* CrNi2Ag (P4/mmm), at 10 GPa: DFT-r2SCAN lowest ω_opt(Γ) (< 0 if imaginary) 114.8 cm^-1
* IrPdNi2Ge2 (P4mm, #99): DFT-PBEsol lowest ω_opt(Γ) (< 0 if imaginary) 92.86 cm^-1, e-ph resistivity at 300 K (I ∥ ab) 36.62 micro-ohm cm, phonon-limited electrical resistivity ρ_c at 300 K 37.91 micro-ohm cm, EPC constant λ 0.376, 300 K electron mean free path 4.888 nm
* YRu2P2 (I4/mmm, #139), with the lattice vectors of ScRu2P2: r²SCAN-L average DOS within approximately ±0.2 eV of the Fermi level 0.367 states/eV per atom
* NbVMo2 (P4/mmm, #123): MACE-MPA-0 (machine-learned potential) elastic constant C44 33.02 GPa, isotropic Poisson ratio (VRH) 0.379, longitudinal sound velocity v_l (polycrystalline) 6.091 km/s, v_t (polycrystal) 2.686 km/s, elastic-constant Debye temperature T_D 359.4 K
* ZrPdSi (P-6m2, #187): DFT-PBEsol average DOS within approximately ±0.4 eV of the Fermi level 0.443 states/eV per atom, polycrystalline shear modulus in the Voigt-Reuss-Hill approximation 77.85 GPa, isotropic Young's modulus in the Voigt–Reuss–Hill (VRH) scheme 202.2 GPa, elastic constant C11 310.8 GPa, elastic constant C12 137.5 GPa, elastic constant C13 121.6 GPa
* ScLu3Zr2 (P-62m, #189): DFT-r2SCAN average DOS within approximately ±0.2 eV of the Fermi level 1.379 states/eV per atom
* AuAlS2 (I-42d, #122): PBEsol+D3 E_form -0.68 eV per atom
* open-framework elemental silicon (Si24), (010) biaxial strain, ε = +0.5%: DD-r²SCANH theoretical E_g (direct) 1.167 eV; vs measured: unstrained Si (Cmcm): smallest direct gap 1.39 eV (powder, optical absorption edge)
* ZrV2GaN (Cmcm, #63): DFT-r2SCAN E_form -0.81 eV per atom
* In4GaN4Sb (R3m): SevenNet-l3i5 (machine-learned potential) elastic constant C11 132.5 GPa, elastic constant C12 67.78 GPa, elastic constant C13 24.26 GPa, elastic constant C33 83.97 GPa, elastic constant C44 -4.40 GPa
* KSnS3 (P-1), -3% biaxial strain in the (001) plane: WC cell volume per atom 26.5 Å³/atom
* ordered Mg0.25Cd0.75O (P-43m, #215): DFT-HSE06 a 4.940 angstrom, density ρ 5.863 g/cm³, mean nearest-neighbour distance 2.065 angstrom, min. O–1NN distance 1.987 angstrom, longest O–X distance (X = first-shell neighbor) 2.194 angstrom
* BeHF (I212121): r²SCAN+D3(BJ) ε_s 3.6
* YZr2Al6 (P6/mmm): HISS (remark: without LO-TO splitting) highest phonon wavenumber at q = 0 (without LO–TO splitting) 441 cm^-1
* ZrIn2Ga (I4/mmm, #139): DFT-PBEsol elastic-constant Debye temperature T_D 340.5 K
* Zr3CN2 (P-3m1, #164): DFT-PBEsol lowest ω_opt(Γ) (< 0 if imaginary) 140.8 cm^-1, e-ph resistivity at 300 K (I ∥ ab) 13.74 micro-ohm cm, phonon-limited electrical resistivity ρ_c at 300 K 13.05 micro-ohm cm, EPC constant λ 0.590, 300 K electron mean free path 6.737 nm
* FeCo4Zn3 (P4/mmm): DFT-r2SCAN total magnetic moment per atom 1.07 μB/atom
* ZrSe2Br2 (C2/m, #12): HSE06+D3 theoretical E_g (direct) 2.088 eV
* Ta3ZrW2 (P4/mmm, #123), under uniaxial strain of +2% in the [001] direction: DFT-HSE06 average DOS within approximately ±0.2 eV of the Fermi level 0.774 states/eV per atom, strain energy per atom 3.919 meV per atom, axial stress under uniaxial loading (tensile positive) 3.458 GPa
* VTiGe4 (C2/m): PET-OMAD-S (machine-learned potential) polycrystalline shear modulus in the Voigt-Reuss-Hill approximation 70.38 GPa, isotropic Young's modulus in the Voigt–Reuss–Hill (VRH) scheme 177.6 GPa, isotropic Poisson ratio (VRH) 0.262, longitudinal sound velocity v_l (polycrystalline) 5.507 km/s, v_t (polycrystal) 3.128 km/s, elastic-constant Debye temperature T_D 420.0 K
* AlIn3P2AsSb (P1, #1): DFT-PBEsol (remark: without LO-TO splitting) highest phonon wavenumber at q = 0 (without LO–TO splitting) 404 cm^-1
* NiGaAl (F-43m, #216): DFT (LDA) (remark: without LO-TO splitting) highest phonon wavenumber at q = 0 (without LO–TO splitting) 297 cm^-1
* calcium wolframate (P2/c, #13): DFT-PBEsol lowest ω_opt(Γ) (< 0 if imaginary) 78.54 cm^-1, mean high-frequency relative permittivity 4.224, directionally averaged long-wavelength refractive index 2.055; vs measured: CaWO4 (scheelite, I41/a): electronic permittivity 3.65 (in the basal plane), refractive index 1.93 (single crystal, at 589 nm, mean of the principal indices)
* LaBiAl2O6 (I4mm, #107): DFT (LDA) (remark: doubtful: it includes the strain energy of another functional's geometry) enthalpy of mixing ΔH_mix from the P4mm end members BiAlO3 and LaAlO3 2.715 meV per atom